We ran the Hubbard-I limit (on PBEsol, with multiplets scaled to measurement) on PrBa2SbO6 (space group R-3, #148) and found that its Hubbard-I f-ion valence is 3 and its VB → f electron transfer energy in the Hubbard-I limit is 5.7 eV.
We ran the Hubbard-I limit (on PBEsol, with multiplets scaled to measurement) on Sm3SbO3 (space group C2/m, #12) and found that its Hubbard-I f-ion valence is 3 and its VB → f electron transfer energy in the Hubbard-I limit is 2.8 eV.
When Ho2Ba3O6 (space group I4/mmm, #139) is calculated with the Hubbard-I limit (on PBEsol, with multiplets scaled to measurement), the Hubbard-I f-ion valence is 3 and the VB → f electron transfer energy in the Hubbard-I limit is 6.0 eV.
When GdAu2 (space group I4/mmm) is calculated with the Hubbard-I limit (on PBEsol, with multiplets scaled to measurement), the Hubbard-I f-ion valence is 3 and the VB → f electron transfer energy in the Hubbard-I limit is 4.7 eV.
When alpha-neodymium(III) sulfide is calculated with the Hubbard-I limit (on PBEsol, with multiplets scaled to measurement), the Hubbard-I f-ion valence is 3 and the VB → f electron transfer energy in the Hubbard-I limit is 3.6 eV.